DFT results

## orthorhombic TiW₂Ru (Immm)
AM05 results
density of states N(E) averaged over approximately EF ± 0.2 eV: 0.597 states/eV per atom
⟨vF⟩: 5.382 10⁵ m/s

## Cs3RbPd2Te4 (C2), at 2 GPa
rev-vdW-DF2 results
theoretical E_gap: 0.6 eV

## trigonal TaMo₂S₅Se (P3m1)
r²SCAN+D3(BJ) results
density of states N(E) averaged over approximately EF ± 0.2 eV: 0.266 states/eV per atom

## LuMn2Sb2 (P-3m1)
MACE-MPA-0 (machine-learned potential) results
E_f: -0.2 eV per atom

## Ti4TaRu3Al2 (P4mm)
SCAN results
density of states N(E) averaged over approximately EF ± 0.2 eV: 0.914 states/eV per atom

## monoclinic Ti₃Se₂S₄ (C2/m), at 4 GPa
rVV10 results
remark: without LO-TO splitting
ω_max(Γ): 361 1/cm

## Mg2GeO4 (Fd-3m), +3.6% uniaxial strain along [001]
r2SCAN meta-GGA results
mean atomic volume: 10 Å³ per atom
experimental value: unstrained Mg2GeO4 (Fd-3m): volume 10.01 Å³/atom (diffraction)

## orthorhombic WMo₂ (Fmmm)
TM results
theoretical E_gap: 0.0 eV

## rhombohedral Ba₄N₂HI (R3̄m), +2.25% axial strain in the [0001] direction
r2SCAN meta-GGA results
softest optical mode frequency at q = 0 (negative if unstable): 22.71 1/cm
ε∞ (isotropic average): 5.601
n∞ (orientational average): 2.367

## cubic Ba₂MgCrO₆ (Fm3̄m)
r2SCAN meta-GGA results
mean atomic volume: 12 Å³ per atom

## hexagonal BaPdO₃ (P6₃mc)
r2SCAN meta-GGA results
mean atomic volume: 15 Å³ per atom

## rhombohedral TlRhF₆ (R3̄)
PET-MAD-S 1.6+D3(BJ) (machine-learned potential) results
G_Hill: 24.08 GPa
isotropic Young's modulus in the Voigt–Reuss–Hill (VRH) scheme: 62.65 GPa
elastic tensor component C11: 78.45 GPa
elastic tensor component C12: 27.95 GPa
elastic tensor component C13: 45.26 GPa
elastic tensor component C33: 84.13 GPa

## trigonal Hf₃GeSn₂ (P3m1)
DFT-LDA results
mean atomic volume: 23 Å³ per atom

## monoclinic BiSbGeO₅ (Cm)
r2SCAN meta-GGA results
mean atomic volume: 15 Å³ per atom

## orthorhombic KNO₂ (potassium nitrite) (Amm2)
HSEsol results
conduction-band effective mass: 2.64 m_e

## AgGa3As2Te2 (P-4m2)
DFT (PBEsol) results
softest optical mode frequency at q = 0 (negative if unstable): 27.92 1/cm

## trigonal LiIrS₂ (P3̄m1)
DFT (PBEsol) results
harmonic mean of the directional hole effective masses: 0.723 m_e
G_Hill: 45.59 GPa
isotropic Young's modulus in the Voigt–Reuss–Hill (VRH) scheme: 115.0 GPa
elastic tensor component C11: 206.7 GPa
elastic tensor component C12: 68.82 GPa

## hexagonal Ni₃Sb (P6₃/mmc)
DFT-LDA results
E_f: -0.1 eV per atom
experimental value: Ni3Sb (δ, Pmmn): formation enthalpy -75.3 kJ/mol

## monoclinic CdZn₂S₃ (Cc), at 8 GPa
r2SCAN meta-GGA results
longest Zn bond length in the first coordination shell: 2.281 Å
ΔV/V0: -8.731 %

## rhombohedral NaLuS₂ (sodium lutetium sulfide) (R3̄m), -3% biaxial strain parallel to (0001)
rev-vdW-DF2 results
mean atomic volume: 21 Å³ per atom
experimental value: unstrained NaLuS2 (R-3m): volume 21.69 Å³/atom (300 K, diffraction)

## rhombohedral Zr₂GaN (R3̄m)
SevenNet-0 (machine-learned potential) results
remark: without LO-TO splitting
ω_max(Γ): 455 1/cm

## Zr4PdZn (Cmmm)
HSE06 hybrid DFT results
bulk elastic modulus: 115 GPa

## Ir2ZnAl (P4/mmm)
DFT (PBEsol) results
remark: without LO-TO splitting
ω_max(Γ): 372 1/cm

## Co4P4SeS3 (R3)
r2SCAN meta-GGA results
theoretical E_gap: 1.3 eV

## tetragonal YHfRuIr (I4/mmm)
DFT (PBEsol) results
E_f: -0.7 eV per atom

## orthorhombic K₂PdPt₂Te₄ (Fmmm)
r2SCAN meta-GGA results
mean atomic volume: 32 Å³ per atom

## orthorhombic WV₃N₄ (Pmm2)
MACE-MPA-0 (machine-learned potential) results
softest optical mode frequency at q = 0 (negative if unstable): 134.3 1/cm

## monoclinic AgInSSe (Cc)
DFT (PBEsol) results
mean atomic volume: 25 Å³ per atom

## tetragonal VW₃ (P4/mmm)
vdW-DF3-opt2 results
mean atomic volume: 15 Å³ per atom

## trigonal Mg₂Y₂LuIn (P3̄m1), -0.75% biaxial strain parallel to (0001)
PET-OMAD-S (machine-learned potential) results
remark: without LO-TO splitting
ω_max(Γ): 228 1/cm

## tetragonal MgAg₂TiSe₄ (I4̄), sheared by +0.75% between the [110] and [001] axes
DFT-LDA results
strain energy: 0.060 meV per atom
shear component of the stress tensor: 0.097 GPa

## trigonal Cd₂MgSTe₂ (P3m1)
r2SCAN meta-GGA results
harmonic mean of the directional hole effective masses: 0.318 m_e